Computed values

Calculations on LiVS$_2$ (C2/m) with Boltzmann equation in r2SCAN (remark: without scattering by spins) yield a ratio of the lattice thermal conductivity in r2SCAN at 300 K in the best direction to that in the worst of 4.1, a lattice thermal conductivity in r2SCAN at 300 K in the worst direction of 1.88 W/(m K) and a mean lattice thermal conductivity at 300 K by the Boltzmann equation in r2SCAN of 4.86 W/(m K).

With HSE06, we obtain for Ca$_3$Si$_2$C$_2$ (Cmmm) a net magnetic moment of 0.0 μB per atom.

With r2SCAN+U, we obtain for alpha-Fe$_2$O$_3$ a bulk modulus of 215 GPa. Measurements on Fe2O3 (R-3c) find a bulk modulus of 207 GPa (hematite, 298 K, adiabatic, polycrystalline average).

With HSE06, we obtain for K10Zn4Ge4SeS16 (R3m) a calculated least direct gap of 3.20 eV and a density of 2.65 g/cm³.

With r2SCAN, we obtain for InPb$_2$Bi (I4/mmm) a net magnetic moment of 0.0 μB per atom.

With r2SCAN, we obtain for the (112) surface of Hf2Nb5Tc (Pmm2) a surface energy of 2.2 J/m².

Calculations on MgVO3 (P-1) (temperature: 600) with Boltzmann equation in r2SCAN+U (remark: without scattering by spins) yield a mean lattice thermal conductivity in r2SCAN+U at 600 K of 5.60 W/(m K), a lattice thermal conductivity in its worst direction at 600 K by the Boltzmann equation in r2SCAN+U of 5.20 W/(m K) and a ratio of the best direction's lattice thermal conductivity to the worst's at 600 K by the Boltzmann equation in r2SCAN+U of 1.20.

With r2SCAN, we obtain for AlN (Pnnm) a formation energy of -1.6 eV per atom. Measurements on AlN (hexagonal, P63mc) find a formation enthalpy of -318 kJ/mol (298 K).

With r2SCAN, we obtain for InCl$_3$ (C2/m) a net magnetic moment of 0.0 μB per atom.

With an independent-particle absorption spectrum (r2SCAN, shifted to HSE06's gap), we obtain for K$_4$Pr$_2$TeSe$_2$S$_4$ (P2) (gap: HSE06, wavelength: 589, thickness: 500) (remark: 4f levels left out) a calculated height of the onset of absorption above the band gap of 0.78 eV, a refractive index at 589 nm of 2.68 and a birefringence at 589 nm of 0.838.

With r2SCAN, we obtain for the (17-1) surface plane of PtVB$_5$As$_2$P$_4$O$_{26}$ (P2) (remark: may be polar) a surface energy of 0.9 J/m².

With HSE06, we obtain for Sr2Al3O6 (I-43m) a formation energy of -3.0 eV per atom.

With r2SCAN, we obtain for the (101) surface plane of YNiAlSi (Cmcm) (spin-restricted) a work function of 4.0 eV.

Calculations on Mo2Mn3Ge3 (P63/mcm) with r2SCAN yield a rise of the highest Raman-active line for 1% of linear compression of 15.5 cm⁻¹.

Calculations on NaScTi$_{15}$O$_{32}$ (Pm) with B3LYP yield a net magnetic moment of 0.0 μB per atom.

With G₀W₀@r2SCAN (with r2SCAN's spin-orbit coupling added), we obtain for LaBiO$_4$ (C2/c) a calculated least direct gap by G0W0 with spin-orbit coupling of 3.04 eV and a calculated excess of the least direct gap over the band gap by G0W0 with spin-orbit coupling of 0.11 eV.

With r2SCAN+U, we obtain for Ni5O8 (P63mc) a largest atomic moment of 1.68 μB, a magnetisation of 0.00 T and a lead of parallel spins over the best other order of -85 meV per magnetic atom.

With a photodiode's simulation (drift-diffusion, with HSE06's gap and AMSET on r2SCAN's bands), we obtain for As$_2$TeO$_8$ (P2$_1$/c) (wavelength: 266, thickness: 1200, diameter: 40, bias: 3, gap: HSE06, bands: semilocal) a photodiode bandwidth of 11.86 GHz, a quantum efficiency at 266 nm of 100 %, a bandwidth-efficiency product of 11.86 GHz and a saturation current density of 1178.5 A/cm².

With r2SCAN, we obtain for PaBi (R-3m) a volume of 32 Å³ per atom.

Calculations on RbCu$_2$I$_2$Br (Imm2) with DD-r2SCANH with spin-orbit coupling yield a calculated band gap of 3.9 eV.

With r2SCAN+rVV10, we obtain for Ba$_4$In$_8$Ge$_{15}$ (R3) (temperature: 300) a lattice thermal conductivity in its best direction at 300 K by the Boltzmann equation in r2SCAN of 0.38 W/(m K), a mean lattice thermal conductivity with one isotope of each element at 300 K by the Boltzmann equation in r2SCAN of 0.36 W/(m K), a share of the heat-carrying phonons' scattering that is by four-phonon collisions at 300 K by the Boltzmann equation in r2SCAN of 13.0 %, a free path beyond which half of the heat is carried at 300 K by the Boltzmann equation in r2SCAN of 4.1 nm, a lattice thermal conductivity along a at 300 K by the Boltzmann equation in r2SCAN of 0.34 W/(m K) and a lattice thermal conductivity along b at 300 K by the Boltzmann equation in r2SCAN of 0.34 W/(m K).

Calculations on CaScAuB$_3$C$_3$Bi (R3) with r2SCANh yield a net magnetic moment of 0.0 μB per atom.

With r2SCAN+rVV10, we obtain for the (010) surface of SnGeSeS (Pmc21) a surface energy of 0.4 J/m².

With r2SCAN, we obtain for Ba$_2$SrC$_4$N$_2$ (P2$_1$/c) a bulk modulus of 58 GPa.

Calculations on YCBr (C2/m) with r2SCAN+D4 yield a density of 4.60 g/cm³ and a states at Fermi level of 0.24 per eV per atom.

Calculations on HgZnSnS$_4$ (I-4) with r2SCAN+rVV10 yield a volume of 24 Å³ per atom.

Calculations on GaGe6As (I-42m) with r2SCAN yield a density of 5.23 g/cm³, an energy above competing phases of 87 meV/atom and a cohesive energy of 3.65 eV/atom.

Calculations on Ti$_3$O$_4$(TeO$_3$)$_2$ (P-1) with HSE06 yield a calculated least direct gap of 4.02 eV, a calculated band gap with spin-orbit coupling of 3.85 eV, a density of 5.10 g/cm³ and an energy above competing phases of 37 meV/atom.

With HSE06, we obtain for Ir$_2$GeSiP$_2$ (Pm) a formation energy of -0.7 eV per atom.

With r2SCAN+rVV10, we obtain for (SF$_3$)(BF$_4$) (P2$_1$3) a volume of 19 Å³ per atom. In the lab, (SF3)(BF4) (Pnma) shows a volume of 13.77 Å³/atom (diffraction).

With r2SCAN, we obtain for the (110) surface plane of orthorhombic MgGeN$_2$ (Pna2$_1$) (remark: may be polar) a surface energy of 2.1 J/m².

Calculations on La$_4$Gd$_4$Cu$_4$ZrTiO$_{20}$ (P-1) with r2SCAN+U yield a formation energy of -3.1 eV per atom.